Relaxed structures from a DFT study of N on O's site in HfSiO4 (I41/amd)

They can include metastable forms and reference structures, such as a clean host or a free molecule. Learned potentials proposed many of the starting structures, and made any amorphous part.

A periodic cell (Hf42NO167Si42, charge -1), relaxed in r2SCAN:
252
Lattice="-13.1625 0 5.9708 -6.5812 -13.1625 0 3.2906 3.2906 14.927" pbc="T T T"
O -4.501 -8.218 0.337
Si -3.292 -4.935 0.746
N -6.583 -12.74 1.116
O -6.581 -10.243 1.209
O -9.872 -12.729 1.825
O -3.287 -6.151 1.827
O -3.299 -3.722 1.828
Si -6.582 -11.529 2.232
Si -6.582 -4.936 2.237
Hf -3.275 -1.643 2.231
O -5.359 -1.644 2.648
O -7.804 -8.202 2.663
O -5.36 -8.201 2.664
O -1.23 -1.678 2.671
O -11.944 -11.515 3.317
O -7.798 -4.934 3.317
O -5.366 -4.936 3.319
O -7.794 -11.477 3.351
O -5.371 -11.479 3.35
Hf -9.857 -11.515 3.732
Si -6.582 -8.214 3.734
Hf -9.875 -4.935 3.729
Hf -3.289 -4.932 3.731
Si -6.575 -1.644 3.728
O -9.876 -9.439 4.147
O -9.875 -7.006 4.147
O -3.286 -7.005 4.149
O -9.863 -2.863 4.137
O -3.3 -2.864 4.149
O -3.29 -0.427 4.146
O -13.161 -9.439 4.81
O -6.582 -9.422 4.823
O -13.162 -7.005 4.815
O -6.583 -6.998 4.817
O -6.576 -2.86 4.809
O -6.575 -0.428 4.809
O -0.002 -0.431 4.807
Hf -13.161 -11.514 5.22
Hf -6.583 -11.508 5.21
Si -9.874 -8.223 5.226
Hf -13.163 -4.918 5.238
Hf -6.58 -4.932 5.225
Si -9.865 -1.648 5.22
Si -3.292 -1.644 5.222
O -17.636 -11.481 5.611
O -15.22 -11.52 5.647
O -11.09 -11.515 5.639
O -8.658 -11.516 5.647
O -11.083 -4.938 5.634
O -8.652 -4.934 5.639
O -4.507 -4.937 5.64
O -2.074 -4.936 5.641
O -15.235 -8.225 6.304
O -11.089 -8.225 6.307
O -8.659 -8.221 6.306
O -4.505 -8.221 6.308
O -11.072 -1.663 6.301
O -8.645 -1.644 6.296
O -4.507 -1.644 6.305
O -2.078 -1.646 6.304
Si -16.448 -11.512 6.716
Si -9.876 -11.517 6.719
Hf -13.164 -8.222 6.717
Hf -6.581 -8.224 6.716
Si -9.87 -4.935 6.717
Si -3.291 -4.937 6.72
Hf -13.162 -1.564 6.703
Hf -6.582 -1.642 6.716
O -13.16 -10.297 7.132
O -6.587 -10.297 7.129
O -13.163 -6.162 7.14
O -6.581 -6.15 7.134
O -13.163 -3.73 7.121
O -6.578 -3.717 7.132
O -6.576 0.43 7.132
O -0.003 0.427 7.126
O -16.45 -10.298 7.8
O -9.876 -10.301 7.8
O -9.873 -6.152 7.796
O -3.291 -6.153 7.8
O -9.864 -3.722 7.8
O -3.292 -3.721 7.799
O -9.871 0.434 7.797
O -3.298 0.429 7.799
Si -13.165 -11.515 8.21
Si -6.586 -11.518 8.202
Hf -16.458 -8.226 8.212
Hf -9.873 -8.226 8.211
Hf -3.291 -8.229 8.218
Si -13.163 -4.93 8.206
Si -6.58 -4.933 8.212
Hf -9.887 -1.642 8.202
Hf -3.292 -1.648 8.209
O -14.38 -8.227 8.625
O -11.945 -8.227 8.627
O -7.8 -8.224 8.622
O -5.367 -8.225 8.623
O -11.932 -1.676 8.642
O -7.801 -1.645 8.619
O -5.366 -1.647 8.624
O -1.219 -1.647 8.62
O -14.381 -11.515 9.29
O -11.948 -11.516 9.29
O -14.378 -4.936 9.293
O -11.948 -4.937 9.292
O -7.797 -4.935 9.291
O -5.364 -4.935 9.292
O -1.22 1.642 9.284
O 1.214 1.645 9.278
Hf -16.472 -11.514 9.702
Si -13.164 -8.225 9.703
Si -6.584 -8.227 9.702
Hf -9.875 -4.932 9.701
Hf -3.291 -4.946 9.711
Si -13.162 -1.65 9.697
Si -6.586 -1.646 9.699
Si -0.002 -1.648 9.698
Hf -3.292 1.645 9.703
O -16.45 -9.439 10.12
O -9.872 -9.443 10.117
O -9.871 -7.009 10.116
O -3.291 -7.018 10.118
O -9.864 -2.864 10.119
O -3.291 -2.866 10.116
O -9.871 -0.426 10.116
O -3.292 -0.432 10.115
O -13.163 -9.442 10.782
O -6.59 -9.447 10.775
O -13.164 -7.01 10.784
O -6.587 -7.009 10.779
O -13.163 -2.86 10.791
O -6.583 -2.862 10.781
O -6.583 -0.43 10.779
O -0.004 -0.431 10.776
Hf -13.167 -11.517 11.19
Si -16.452 -8.223 11.198
Si -9.87 -8.226 11.196
Si -3.29 -8.236 11.207
Hf -13.164 -4.931 11.194
Hf -6.581 -4.938 11.197
Si -9.871 -1.644 11.192
Si -3.291 -1.648 11.194
Hf 0.001 1.645 11.187
O -17.669 -11.517 11.616
O -15.235 -11.516 11.609
O -11.09 -4.936 11.609
O -8.658 -4.936 11.607
O -4.506 -4.945 11.612
O -2.077 -4.945 11.612
O -4.509 1.643 11.605
O -2.078 1.643 11.604
O 2.073 1.623 11.581
O -15.236 -8.225 12.278
O -11.09 -8.225 12.272
O -8.656 -8.226 12.277
O -4.523 -8.238 12.258
O -11.086 -1.646 12.274
O -8.655 -1.644 12.274
O -4.509 -1.646 12.271
O -2.074 -1.646 12.273
Hf -13.163 -8.225 12.688
Hf -6.568 -8.224 12.691
Si -3.291 -4.954 12.7
Si -9.873 -4.937 12.687
Hf -13.163 -1.642 12.68
Hf -6.582 -1.645 12.685
Hf 0.002 -1.645 12.685
Si -9.87 1.645 12.687
Si -3.293 1.642 12.686
O -13.158 -10.3 13.098
O -6.584 -10.305 13.094
O -13.163 -6.151 13.102
O -6.595 -6.144 13.094
O -13.164 -3.718 13.104
O -6.583 -3.716 13.101
O -6.579 0.429 13.096
O -0.008 0.427 13.092
O -16.45 -10.3 13.766
O -9.877 -10.303 13.764
O -9.876 -6.152 13.767
O -3.29 -6.155 13.789
O -9.873 -3.72 13.766
O -3.291 -3.717 13.759
O -9.867 0.428 13.766
O -3.293 0.425 13.763
Hf -9.871 -8.228 14.18
Si -13.164 -4.935 14.182
Si -6.585 -4.933 14.181
Hf -3.29 -1.652 14.181
Hf -9.873 -1.647 14.18
Si -6.578 1.645 14.176
Si -0.006 1.642 14.175
Hf -3.291 -8.282 14.258
O -14.377 -8.227 14.593
O -11.947 -8.225 14.59
O -7.815 -8.23 14.603
O -5.399 -8.189 14.567
O -11.947 -1.648 14.591
O -7.798 -1.647 14.591
O -5.366 -1.645 14.59
O -1.218 -1.645 14.593
O -14.38 -4.937 15.262
O -11.947 -4.935 15.261
O -7.803 -4.935 15.258
O -5.373 -4.929 15.263
O -7.795 1.645 15.25
O -5.362 1.642 15.257
O -1.226 1.647 15.25
O 1.201 1.627 15.257
Si -13.161 -8.227 15.674
Si -6.586 -8.222 15.672
Hf -9.873 -4.938 15.675
Hf -3.291 -4.948 15.67
Si -6.581 -1.646 15.671
Hf -9.872 1.644 15.665
Hf -3.288 1.645 15.673
O -16.453 -9.447 16.083
O -9.878 -9.443 16.087
O -9.877 -7.009 16.088
O -9.872 -2.865 16.082
O -3.291 -2.857 16.082
O -9.873 -0.437 16.079
O -3.291 -0.426 16.086
O -13.154 -9.447 16.746
O -13.157 -7.008 16.749
O -13.167 -2.864 16.749
O -6.579 -0.429 16.747
O -6.586 -7.007 16.755
O -6.583 -2.861 16.751
Si -9.873 -8.226 17.168
Hf -13.164 -4.938 17.169
Hf -6.578 -4.936 17.167
Si -9.872 -1.65 17.165
Hf -6.58 1.646 17.161
O -11.087 -4.93 17.579
O -8.655 -4.932 17.579
O -8.653 1.622 17.552
O -4.503 1.644 17.577
O -15.221 -8.238 18.23
O -11.089 -8.226 18.248
O -11.093 -1.654 18.238
O -8.653 -1.652 18.239
Si -9.872 1.618 18.631
Hf -13.175 -8.224 18.663
Si -9.871 -4.929 18.661
O -13.15 -6.143 19.066
O -13.165 -3.716 19.071
O -6.578 2.858 19.065
O -9.872 0.405 19.701
O -9.872 2.848 19.672
Si -13.161 -4.933 20.152
O -11.952 -1.648 20.56

A periodic cell (Hf42NO167Si42, charge +1, atomic moments summing to 1.4 μB), relaxed in r2SCAN:
252
Lattice="-13.1625 0 5.9708 -6.5812 -13.1625 0 3.2906 3.2906 14.927" pbc="T T T"
O -4.515 -8.232 0.33
Si -3.288 -4.939 0.745
O -6.581 -10.334 1.118
N -6.582 -12.873 1.413
O -9.845 -12.734 1.833
O -3.293 -6.155 1.824
O -3.282 -3.72 1.824
Si -6.58 -4.926 2.242
Hf -3.303 -1.648 2.241
Si -6.582 -11.378 2.335
O -7.791 -8.241 2.649
O -5.371 -8.24 2.649
O -1.212 -1.65 2.643
O -5.366 -1.64 2.654
O -11.951 -11.518 3.322
O -7.797 -4.931 3.319
O -5.363 -4.929 3.318
O -7.813 -11.432 3.358
O -5.351 -11.432 3.359
Hf -9.896 -11.511 3.746
Si -6.581 -8.22 3.739
Hf -9.87 -4.937 3.732
Hf -3.292 -4.936 3.731
Si -6.585 -1.643 3.732
O -9.879 -9.441 4.146
O -9.87 -7.011 4.143
O -3.295 -7.009 4.141
O -9.872 -2.861 4.145
O -3.284 -2.855 4.14
O -3.284 -0.424 4.145
O -13.168 -9.457 4.81
O -6.581 -9.432 4.828
O -13.165 -7.028 4.806
O -6.581 -7 4.81
O -6.584 -2.858 4.812
O -6.586 -0.427 4.812
O 0 -0.406 4.798
Hf -13.175 -11.524 5.233
Si -9.874 -8.225 5.227
Hf -13.162 -4.979 5.207
Hf -6.583 -4.929 5.225
Si -9.872 -1.645 5.224
Si -3.287 -1.641 5.225
Hf -6.582 -11.503 5.278
O -15.268 -11.522 5.634
O -11.097 -11.517 5.642
O -11.094 -4.94 5.637
O -8.659 -4.933 5.637
O -4.507 -4.928 5.633
O -2.073 -4.929 5.632
O -17.723 -11.555 5.664
O -8.663 -11.515 5.651
O -15.242 -8.236 6.304
O -11.092 -8.23 6.304
O -8.657 -8.225 6.305
O -4.507 -8.225 6.303
O -11.096 -1.654 6.299
O -8.66 -1.639 6.309
O -4.506 -1.641 6.301
O -2.07 -1.639 6.303
Si -16.478 -11.522 6.721
Si -9.881 -11.515 6.725
Hf -13.165 -8.248 6.717
Hf -6.584 -8.215 6.722
Si -9.876 -4.937 6.716
Si -3.29 -4.928 6.711
Hf -13.161 -1.791 6.685
Hf -6.578 -1.647 6.717
O -13.171 -10.312 7.131
O -6.58 -10.299 7.144
O -13.164 -6.188 7.128
O -6.582 -6.147 7.129
O -13.162 -3.778 7.129
O -6.584 -3.716 7.13
O -6.59 0.425 7.132
O 0.002 0.433 7.14
O -16.465 -10.302 7.794
O -9.878 -10.298 7.803
O -9.874 -6.152 7.797
O -3.29 -6.145 7.788
O -9.88 -3.718 7.795
O -3.289 -3.713 7.794
O -9.9 0.428 7.805
O -3.297 0.431 7.802
Si -13.162 -11.524 8.215
Hf -16.449 -8.227 8.209
Hf -9.875 -8.225 8.211
Hf -3.289 -8.221 8.195
Si -13.163 -4.989 8.219
Si -6.583 -4.932 8.21
Hf -9.858 -1.648 8.212
Hf -3.29 -1.639 8.211
Si 0.002 1.646 8.226
O -14.38 -8.237 8.625
O -11.948 -8.237 8.624
O -7.798 -8.224 8.623
O -5.364 -8.222 8.622
O -11.95 -1.65 8.614
O -7.796 -1.643 8.626
O -5.365 -1.643 8.621
O -1.213 -1.643 8.622
O -14.379 -11.521 9.292
O -11.947 -11.519 9.293
O -14.38 -4.954 9.29
O -11.946 -4.954 9.291
O -7.799 -4.932 9.289
O -5.366 -4.932 9.287
O -1.216 1.646 9.299
O 1.22 1.646 9.301
Hf -16.43 -11.512 9.717
Hf -9.873 -11.514 9.706
Si -13.163 -8.234 9.705
Si -6.581 -8.224 9.701
Hf -9.87 -4.938 9.703
Hf -3.29 -4.922 9.689
Si -13.162 -1.635 9.706
Si -6.578 -1.643 9.705
Si 0.002 -1.645 9.704
O -16.447 -9.441 10.117
O -9.87 -9.441 10.118
O -9.871 -7.009 10.117
O -3.289 -6.996 10.096
O -9.877 -2.858 10.112
O -3.29 -2.853 10.112
O -9.878 -0.426 10.117
O -3.289 -0.423 10.117
O -13.162 -9.447 10.787
O -6.579 -9.439 10.785
O -13.162 -7.014 10.782
O -6.582 -7.009 10.784
O -13.162 -2.855 10.777
O -6.581 -2.861 10.783
O -6.58 -0.428 10.785
O 0.005 -0.429 10.786
Si -16.453 -8.223 11.194
Si -9.873 -8.224 11.196
Si -3.291 -8.214 11.16
Hf -13.161 -4.939 11.196
Hf -6.581 -4.932 11.193
Si -9.874 -1.643 11.197
Si -3.29 -1.639 11.195
Hf -6.574 1.644 11.202
Hf 0 1.644 11.202
O -17.665 -11.519 11.624
O -15.233 -11.518 11.612
O -11.086 -4.933 11.607
O -8.652 -4.937 11.608
O -4.507 -4.919 11.599
O -2.072 -4.92 11.599
O -4.503 1.649 11.611
O -2.07 1.652 11.612
O 2.076 1.667 11.622
O -15.237 -8.223 12.274
O -11.085 -8.225 12.28
O -8.654 -8.224 12.277
O -4.502 -8.205 12.253
O -11.091 -1.641 12.275
O -8.656 -1.645 12.275
O -4.506 -1.641 12.276
O -2.074 -1.641 12.275
Hf -13.16 -8.228 12.688
Hf -6.596 -8.23 12.678
Si -9.869 -4.935 12.687
Si -3.289 -4.9 12.67
Hf -13.161 -1.647 12.693
Hf -6.581 -1.646 12.689
Hf -0.001 -1.649 12.688
Si -9.865 1.644 12.697
Si -3.287 1.653 12.69
O -13.161 -10.301 13.105
O -6.574 -10.298 13.105
O -13.16 -6.151 13.097
O -6.563 -6.163 13.108
O -13.16 -3.718 13.097
O -6.577 -3.724 13.1
O -6.58 0.428 13.104
O 0.002 0.428 13.102
O -3.29 -6.127 13.742
O -16.448 -10.3 13.773
O -9.866 -10.295 13.771
O -9.866 -6.152 13.767
O -9.87 -3.719 13.767
O -3.288 -3.704 13.77
O -9.865 0.429 13.777
O -3.287 0.437 13.769
Hf -3.291 -8.16 14.065
Hf -9.866 -8.223 14.185
Si -13.159 -4.935 14.178
Si -6.575 -4.939 14.18
Hf -9.869 -1.646 14.181
Hf -3.289 -1.628 14.178
Si -6.58 1.645 14.184
Si 0.002 1.645 14.181
O -5.312 -8.263 14.621
O -14.376 -8.225 14.591
O -11.94 -8.226 14.594
O -7.768 -8.228 14.589
O -11.945 -1.644 14.594
O -7.796 -1.648 14.594
O -5.362 -1.644 14.595
O -1.214 -1.644 14.593
O -14.376 -4.934 15.256
O -11.944 -4.936 15.258
O -7.791 -4.938 15.261
O -5.355 -4.94 15.258
O -7.795 1.644 15.268
O -5.363 1.646 15.263
O 1.225 1.635 15.256
O -1.21 1.652 15.265
Si -13.16 -8.226 15.669
Si -6.559 -8.23 15.677
Hf -9.869 -4.936 15.669
Hf -3.29 -4.9 15.671
Si -6.579 -1.647 15.674
Hf -9.867 1.645 15.678
Hf -3.292 1.651 15.673
O -16.451 -9.439 16.076
O -9.864 -9.441 16.087
O -9.865 -7.011 16.085
O -9.871 -2.863 16.084
O -3.289 -2.856 16.09
O -9.87 -0.426 16.094
O -3.288 -0.423 16.086
O -13.163 -9.44 16.755
O -13.161 -7.012 16.753
O -6.572 -7.01 16.751
O -13.161 -2.861 16.754
O -6.576 -2.864 16.753
O -6.584 -0.431 16.755
Si -9.872 -8.225 17.165
Hf -13.161 -4.936 17.161
Hf -6.585 -4.936 17.167
Si -9.871 -1.649 17.164
Hf -6.579 1.643 17.167
O -11.09 -4.948 17.576
O -8.656 -4.945 17.576
O -4.508 1.65 17.579
O -8.654 1.666 17.592
O -15.242 -8.206 18.224
O -11.09 -8.229 18.245
O -11.086 -1.655 18.247
O -8.656 -1.656 18.247
Hf -13.149 -8.232 18.647
Si -9.874 -4.953 18.653
Si -9.87 1.668 18.669
O -13.18 -6.166 19.078
O -13.163 -3.726 19.071
O -6.586 2.865 19.074
O -9.871 0.422 19.726
O -9.871 2.883 19.77
Si -13.167 -4.942 20.15
O -11.941 -1.651 20.564

A periodic cell (Hf42NO167Si42, charge +3, atomic moments summing to 1.5 μB), relaxed in r2SCAN with forces of up to 0.14 eV/Å left:
252
Lattice="-13.1625 0 5.9708 -6.5812 -13.1625 0 3.2906 3.2906 14.927" pbc="T T T"
O -4.526 -8.134 0.385
Si -3.293 -4.904 0.73
O -6.363 -10.189 1.074
N -6.891 -12.695 1.409
O -9.986 -12.732 1.82
O -3.28 -6.122 1.828
O -3.303 -3.714 1.829
Si -6.574 -4.922 2.235
Hf -3.304 -1.655 2.233
Si -5.296 -10.23 2.254
O -7.484 -12.181 2.363
O -7.77 -8.205 2.582
O -1.225 -1.73 2.668
O -5.369 -1.643 2.655
O -5.341 -8.621 2.774
O -12.009 -11.506 3.331
O -7.788 -4.943 3.314
O -5.355 -4.934 3.311
O -5.287 -11.307 3.428
Hf -10.037 -11.535 3.686
Hf -9.87 -4.936 3.731
Hf -3.288 -4.896 3.749
Si -6.584 -1.641 3.735
Si -6.691 -8.276 3.771
O -9.844 -9.462 4.123
O -9.854 -7.03 4.12
O -3.303 -7.035 4.115
O -3.303 -2.851 4.146
O -3.281 -0.42 4.121
O -9.875 -2.866 4.157
O -13.17 -9.455 4.816
O -6.748 -9.522 4.793
O -13.167 -7.029 4.816
O -6.529 -7.042 4.771
O -6.581 -2.86 4.812
O -6.589 -0.421 4.815
O 0.01 -0.377 4.772
Si -9.851 -8.24 5.206
Hf -13.157 -4.951 5.215
Hf -6.581 -4.925 5.211
Si -9.874 -1.647 5.231
Si -3.283 -1.631 5.219
Hf -13.185 -11.523 5.251
Hf -6.477 -11.544 5.332
O -8.611 -11.545 5.469
O -17.729 -11.679 5.646
O -11.069 -11.518 5.609
O -11.086 -4.957 5.633
O -8.651 -4.956 5.626
O -4.506 -4.939 5.621
O -2.077 -4.937 5.622
O -15.265 -11.471 5.693
O -4.516 -8.304 6.249
O -15.253 -8.259 6.329
O -11.068 -8.246 6.282
O -8.633 -8.21 6.285
O -11.089 -1.622 6.321
O -8.661 -1.637 6.318
O -4.501 -1.626 6.295
O -2.056 -1.64 6.284
Si -9.794 -11.524 6.638
Si -16.505 -11.637 6.687
Hf -13.114 -8.233 6.691
Hf -6.573 -8.222 6.74
Si -9.867 -4.956 6.708
Si -3.292 -4.939 6.706
Hf -13.173 -1.728 6.742
Hf -6.576 -1.652 6.717
O -13.149 -10.301 7.127
O -6.536 -10.324 7.136
O -13.166 -6.177 7.13
O -6.577 -6.161 7.103
O -13.159 -3.753 7.125
O -6.588 -3.726 7.112
O -6.582 0.434 7.125
O 0.038 0.427 7.14
O -16.851 -10.298 7.702
O -9.785 -10.308 7.725
O -3.217 0.434 7.735
O -9.867 -6.17 7.789
O -3.301 -6.162 7.773
O -9.874 -3.735 7.785
O -3.289 -3.718 7.78
O -9.845 0.447 7.874
Si -13.131 -11.516 8.207
Hf -9.846 -8.238 8.193
Hf -3.276 -8.228 8.207
Hf -16.303 -8.087 8.208
Si -13.164 -4.965 8.214
Si -6.588 -4.943 8.19
Hf -9.865 -1.692 8.214
Hf -3.282 -1.639 8.191
Si 0.043 1.634 8.241
O -14.332 -8.232 8.612
O -11.917 -8.247 8.606
O -7.775 -8.24 8.607
O -5.354 -8.232 8.604
O -11.95 -1.638 8.617
O -7.797 -1.643 8.623
O -5.363 -1.634 8.608
O -1.205 -1.648 8.615
O -14.367 -11.483 9.272
O -11.913 -11.522 9.274
O -14.384 -4.948 9.287
O -11.947 -4.948 9.287
O -7.803 -4.947 9.271
O -5.371 -4.939 9.261
O -1.182 1.64 9.293
O 1.255 1.638 9.312
Si -13.109 -8.237 9.707
Si -6.564 -8.233 9.698
Hf -9.873 -4.965 9.698
Hf -3.302 -4.923 9.67
Si -13.163 -1.638 9.706
Si -6.574 -1.639 9.697
Si 0.005 -1.649 9.707
Hf -3.248 1.643 9.668
Hf -16.33 -11.621 9.853
O -16.347 -9.474 10.069
O -9.858 -9.456 10.086
O -9.866 -7.03 10.103
O -3.301 -6.998 10.105
O -9.877 -2.887 10.11
O -3.292 -2.848 10.097
O -3.28 -0.417 10.085
O -9.868 -0.469 10.155
O -13.14 -9.456 10.776
O -6.565 -9.446 10.779
O -13.148 -7.017 10.772
O -6.576 -7.014 10.768
O -6.577 -2.855 10.773
O -13.141 -2.842 10.799
O -6.582 -0.416 10.772
O 0.013 -0.43 10.785
Si -16.435 -8.266 11.172
Si -9.87 -8.246 11.181
Si -3.306 -8.211 11.184
Hf -13.156 -4.937 11.192
Hf -6.599 -4.932 11.165
Si -9.87 -1.702 11.22
Si -3.288 -1.629 11.175
Hf -6.504 1.642 11.216
Hf 0.024 1.643 11.215
O -15.182 -11.559 11.649
O -11.093 -4.947 11.602
O -8.665 -4.946 11.598
O -4.529 -4.912 11.564
O -2.084 -4.912 11.584
O -4.473 1.655 11.599
O -2.048 1.655 11.6
O 2.091 1.675 11.647
O -17.594 -11.55 11.673
O -15.234 -8.232 12.263
O -11.087 -8.244 12.263
O -8.657 -8.241 12.262
O -4.514 -8.216 12.28
O -11.087 -1.662 12.291
O -8.651 -1.674 12.287
O -4.504 -1.616 12.257
O -2.075 -1.627 12.263
Si -3.316 -4.906 12.626
Hf -13.154 -8.228 12.688
Hf -6.602 -8.224 12.672
Si -9.878 -4.946 12.683
Hf -13.154 -1.677 12.705
Hf -6.577 -1.648 12.685
Hf 0.004 -1.644 12.68
Si -3.259 1.665 12.68
Si -9.799 1.623 12.76
O -13.147 -10.306 13.105
O -6.576 -10.29 13.116
O -13.167 -6.158 13.089
O -6.603 -6.154 13.077
O -13.165 -3.73 13.099
O -6.606 -3.719 13.087
O -6.55 0.427 13.108
O 0.012 0.431 13.104
O -3.329 -6.114 13.717
O -3.329 -3.689 13.719
O -16.402 -10.306 13.796
O -9.855 -10.291 13.769
O -9.882 -6.161 13.764
O -9.876 -3.733 13.769
O -9.826 0.408 13.816
O -3.28 0.447 13.758
Hf -3.33 -8.194 14.142
Hf -3.288 -1.589 14.15
Hf -9.88 -8.226 14.172
Si -13.172 -4.949 14.177
Si -6.635 -4.941 14.151
Hf -9.861 -1.663 14.206
Si -6.565 1.642 14.191
Si 0 1.646 14.184
O -14.379 -8.222 14.589
O -11.95 -8.222 14.593
O -7.801 -8.194 14.586
O -5.358 -8.2 14.613
O -11.939 -1.655 14.601
O -5.348 -1.656 14.594
O -7.786 -1.646 14.596
O -1.22 -1.64 14.586
O -5.407 -4.942 15.224
O -7.819 -4.958 15.264
O -14.389 -4.944 15.251
O -11.96 -4.944 15.262
O -7.778 1.639 15.279
O -5.352 1.648 15.27
O -1.22 1.635 15.259
O 1.208 1.642 15.278
Hf -3.388 -4.828 15.516
Si -13.168 -8.222 15.672
Si -6.593 -8.224 15.668
Hf -9.9 -4.941 15.667
Si -6.569 -1.644 15.672
Hf -9.842 1.643 15.724
Hf -3.288 1.655 15.677
O -16.453 -9.433 16.091
O -9.895 -9.44 16.094
O -9.9 -7.008 16.093
O -9.869 -2.872 16.094
O -3.248 -2.868 16.098
O -9.862 -0.431 16.116
O -3.292 -0.427 16.075
O -6.574 -2.869 16.745
O -13.172 -9.437 16.759
O -13.176 -7.011 16.763
O -6.546 -7.033 16.785
O -13.167 -2.865 16.759
O -6.571 -0.435 16.762
Si -9.937 -8.224 17.162
Hf -13.177 -4.932 17.161
Hf -6.616 -4.924 17.155
Si -9.868 -1.657 17.177
Hf -6.57 1.642 17.175
O -11.108 -4.952 17.588
O -8.664 -4.955 17.583
O -4.508 1.645 17.584
O -8.644 1.679 17.619
O -15.263 -8.207 18.253
O -11.125 -8.223 18.271
O -11.082 -1.66 18.259
O -8.651 -1.665 18.256
Hf -13.193 -8.234 18.634
Si -9.887 -4.95 18.656
Si -9.861 1.675 18.703
O -13.237 -6.171 19.119
O -13.166 -3.727 19.081
O -6.56 2.866 19.081
O -9.862 0.435 19.758
O -9.878 2.88 19.818
Si -13.198 -4.93 20.17
O -11.941 -1.642 20.567
